Simulation summary

[r2SCAN, of the electrons alone, at long wavelengths] Na2ZnGeS4 [C2/c]: refractive index = 2.108, birefringence = 0.109
[r2SCAN+rVV10] BaPb2Sb2 [R3m]: theoretical band gap = 0.23 eV
[r²SCAN] BHS2 [Cc]: density = 2.26 g/cm³, energy above competing phases = 78 meV/atom, cohesive energy = 3.94 eV/atom
[r²SCAN] BaBiAuO2 [Cmcm]: formation energy = -1.51 eV per atom
[r²SCAN] scheelite-type potassium periodate: magnetic moment = 0.00 μB per atom
[r2SCANh] LiCrS2 [P-3m1]: band gap by r2SCANh = 2.44 eV, excess of the least direct gap over the band gap by r2SCANh = 0.08 eV
[r²SCAN] Dy3WO6(BO3) [P63]: static dielectric constant = 14.8
[LDA] PdGaSi [F-43m]: volume = 16.0 Å³ per atom
[r²SCAN] TiZn7 [Fm-3m]: density = 7.14 g/cm³, energy above competing phases = 62 meV/atom, cohesive energy = 1.92 eV/atom, states at Fermi level = 0.56 per eV per atom
[r2SCAN+rVV10] YAlO3 [R-3c]: magnetic moment = 0.00 μB per atom
[BEEF-vdW] YAlSi [P-6m2], compare: structure: formation energy in BEEF-vdW = -0.601 eV per atom, spread of the formation energy over BEEF-vdW's ensemble = 0.094 eV per atom, spread of the energy above the lower structure in its try's report = 32 meV per atom, share of the ensemble in which it lies below the lower structure in its try's report = 18 %
[Boltzmann equation in PBEsol] Sr2LaAlO5 [Pna21], temperature: 300: mean lattice thermal conductivity at 300 K by the Boltzmann equation in PBEsol = 1.67 W/(m K), lattice thermal conductivity in its worst direction at 300 K by the Boltzmann equation in PBEsol = 1.56 W/(m K), ratio of the best direction's lattice thermal conductivity to the worst's at 300 K by the Boltzmann equation in PBEsol = 1.17, mean width of the phonons, as a share of their frequency, at 300 K by the Boltzmann equation in PBEsol = 4.1 %, share of the lattice thermal conductivity that is tunnelling between modes at 300 K by the Boltzmann equation in PBEsol = 34 %
[PBEsol, harmonic] CsI [Fm-3m], element: Cs: frequency of the lowest optical phonon at the zone's centre by PBEsol (negative if imaginary) = 62 cm⁻¹, highest phonon at Γ without the LO shift by PBEsol = 62 cm⁻¹, lowest phonon among the waves that double the cell (negative if imaginary) by PBEsol = 19 cm⁻¹, most imaginary phonon (negative, or 0 if there is none) by PBEsol = 0 cm⁻¹, top of the phonon spectrum by PBEsol = 86 cm⁻¹, mean phonon frequency by PBEsol = 48 cm⁻¹; vs observed: CsI (Pm-3m): highest zone-centre phonon = 63.71 cm⁻¹ (measured phonon dispersion)
[r²SCAN] CaAl [Cmcm]: mean ε2 of the transitions between bands from 800 to 2500 nm = 21.2, mean absorption of a small sphere in water from 700 to 1350 nm = 4.4 μm² per μm³, mean absorption of a small sphere in water from 400 to 700 nm = 29.3 μm² per μm³
[r²SCAN] AuCu3-type YIn3 [Pm-3m]: density = 7.33 g/cm³, energy above competing phases = -96 meV/atom, cohesive energy = 3.36 eV/atom, states at Fermi level = 0.49 per eV per atom
[HSE06] NaBaTeCl [P4/nmm]: theoretical band gap = 3.55 eV
[r²SCAN] neodymium oxytungstate [P212121]: formation energy = -3.22 eV per atom; vs observed: Nd2WO6 (C2/c): formation enthalpy = -2831 kJ/mol, or -3.26 eV/atom
[r²SCAN] Li2ZnMo2N4 [P63mc], temperature: 300: lattice thermal conductivity in its best direction at 300 K by the Boltzmann equation in r2SCAN = 20.83 W/(m K), mean lattice thermal conductivity with one isotope of each element at 300 K by the Boltzmann equation in r2SCAN = 16.29 W/(m K), share of the heat-carrying phonons' scattering that is by four-phonon collisions at 300 K by the Boltzmann equation in r2SCAN = 10 %, free path beyond which half of the heat is carried at 300 K by the Boltzmann equation in r2SCAN = 17.0 nm, lattice thermal conductivity along a at 300 K by the Boltzmann equation in r2SCAN = 20.83 W/(m K), lattice thermal conductivity along b at 300 K by the Boltzmann equation in r2SCAN = 20.83 W/(m K)
[r2SCAN+rVV10] SrPbS2 [I41/amd]: formation energy = -1.58 eV per atom
[r²SCAN] PbPtSe [P3121]: magnetic moment = 0.00 μB per atom
[r²SCAN] LiMg2Sb [Fm-3m]: width of the clear window above the lowest plasmon = 0.00 eV, width of the hyperbolic range of photon energy = 0.00 eV, chroma C* = 28, lightness L* = 94, redness a* = -13, yellowness b* = 25
[the Bethe-Salpeter equation (on r2SCAN's bands)] KCdGeF7 [C2], gap: G0W0: binding energy of the lowest singlet exciton by the Bethe-Salpeter equation = 1.767 eV, height of the first bright exciton above the lowest singlet = 0.000 meV, separation of the lowest singlet from the first that isn't dark = 0.000 meV, total oscillator strength of the first bright exciton = 0.26 per nm³, best-polarised oscillator strength of the first bright exciton = 0.8 per nm³, height of the lowest singlet exciton above the lowest triplet = 227.4 meV
[Boltzmann equation in r2SCAN] NaMg4(AsO4)3 [I-42d], temperature: 300: mean lattice thermal conductivity in r2SCAN at 300 K = 5.89 W/(m K), lattice thermal conductivity in its worst direction at 300 K by the Boltzmann equation in r2SCAN = 4.57 W/(m K), ratio of the best direction's lattice thermal conductivity to the worst's at 300 K by the Boltzmann equation in r2SCAN = 1.43, mean width of the phonons, as a share of their frequency, at 300 K by the Boltzmann equation in r2SCAN = 1.5 %, share of the lattice thermal conductivity that is tunnelling between modes at 300 K by the Boltzmann equation in r2SCAN = 12 %
[r²SCAN] Rb2Sn2O3 [R-3m]: density = 4.65 g/cm³, cohesive energy = 3.93 eV/atom
[PBEsol] ZrCu5 [F-43m]: logarithmic mean energy of the phonons that couple = 15.7 meV, London penetration depth without defects = 59 nm, coherence length without defects = 362 nm, spread of the superconducting gap over the Fermi surface = 52 %, product of λ and the phonons' mean square energy = 155 meV²
[r²SCAN] MgSiO3 [Pbcn]: static dielectric constant = 6.6; vs observed: MgSiO3 (enstatite, Pbca): static permittivity = 8.23 (natural mineral)
[a fit to the RPA's screening (on r2SCAN's bands)] α-hafnium nitride iodide: inverse range of the screening = 1.29 Å⁻¹
[r²SCAN] LiYSe [R-3m] (remark: the magnetic order is undecided): magnetic moment = 0.28 μB per atom
[r²SCAN] NpTc3C [Pm-3m]: theoretical band gap = 0.00 eV
[HSE06] BiCuSCl2 [Cmc21]: formation energy = -0.68 eV per atom
[r2SCAN with the coupling to phonons] CeIrPt4Si [P4/mmm]: Sommerfeld coefficient γ in r2SCAN = 8.41 mJ/(mol K²)
[r²SCAN] BaH2 [P63/mmc]: magnetic moment = 0.00 μB per atom